Cd(VO)2(PO4)2 (Fdd2): calculated and measured properties

### Volume
| source | value | notes |
|---|---|---|
| r²SCAN+U | 10.94 Å³/atom | calculated |
| PBE+U | 11.42 Å³/atom | calculated |
| expt. | 10.93 Å³/atom | diffraction |